1. B2 LiMg [Pm-3m, cubic]: MACE-MPA-0 (machine-learned potential) volume 20 Å³/atom
2. hexagonal-diamond germanium: GFN1-xTB (tight binding) volume 24 Å³/atom; vs measured: Ge (Fd-3m): volume = 22.63 Å³/atom (298 K, diffraction)
3. Cd2ZnTe3 [I-4m2], -3% biaxial strain in the (001) plane: Stillinger-Weber (force field) volume 31 Å³/atom
4. nickel indium sulfide thiospinel, uniaxially strained by -0.75% along [111]: DFT (PBEsol) volume 20 Å³/atom